When PuNi5 (P6/mmm) (+1% biaxial strain in the (0001) plane) is calculated with DFT (LDA), the volume is 13 Å3/atom. Measurements on unstrained PuNi5 (P6/mmm) find a volume of 13.62 Å³/atom (diffraction).
When Pb₅Se₅O (C2/m) is calculated with GFN1-xTB (tight binding), the bulk elastic modulus is 71 GPa.
We ran hybrid DFT (HSE06) on CuPN2 (I-42d) (+2.4% biaxial strain in the (001) plane) and found that its lattice strain perpendicular to the (001) planes is -2.452 %.
We ran hybrid DFT (HSE06) on Ag₄CuAuNb₂Te₈ (I4̄m2) and found that its calculated band gap is 1.6 eV.
We ran DFT-PBEsol on Co₄Pd₄PtRu₄ (I4/m) and found that its E_form is 0.1 eV atom⁻¹.
We ran DFT-PBEsol on RuBi₂ (C2/m) and found that its ⟨d⟩ from the Ru site to its 8 NNs is 2.765 Å.
We ran DFT (r2SCAN) on rutile VO2 (P42/mnm) and found that its density of states N(E) averaged over approximately E_F ± 0.2 eV is 0.458 states/eV per atom, its DOS spin polarization near E_F is 100 % and its maximum local spin moment is 1.118 Bohr magnetons.
When CaIn2Sb (P4/mmm) is calculated with hybrid DFT (HSE06), the calculated band gap is 0.0 eV.